- C6FeMg2N6 (space group P-31m): DFT (r2SCAN) average volume per atom 13.1 Å3/atom
- Cs4RbCl5 (space group I4/m): DFT-PBE average volume per atom 43.0 Å3/atom
- Rh3Zn (space group Pm-3n): DFT (r2SCAN) average volume per atom 14.2 Å3/atom
- B2Mn3 (space group P4/mbm): DFT-PBE average volume per atom 8.8 Å3/atom
- MgO6VY2 (space group P2_1/c): r²SCAN+U average volume per atom 11.1 Å3/atom
- BiCl6Rb3 (space group Fm-3m): r²SCAN+rVV10 average volume per atom 37.2 Å3/atom
- AcIrSi3 (space group I4mm): DFT (r2SCAN) average volume per atom 19.0 Å3/atom
- Na2Ir(OH)6 (space group P-1): r²SCAN+rVV10 average volume per atom 8.9 Å3/atom
- Ca5Ge3H (space group I4/mcm): DFT-PBE average volume per atom 24.2 Å3/atom
- Ca3Cu2P4Zn2 (space group P-3m1): r²SCAN+rVV10 average volume per atom 18.4 Å3/atom [measured: volume = 18.71 Å³/atom (diffraction)]
- AsLiMg (space group R-3m): r²SCAN+rVV10 average volume per atom 19.6 Å3/atom
- Cs2O2Pd (space group Immm): DFT-PBE average volume per atom 21.0 Å3/atom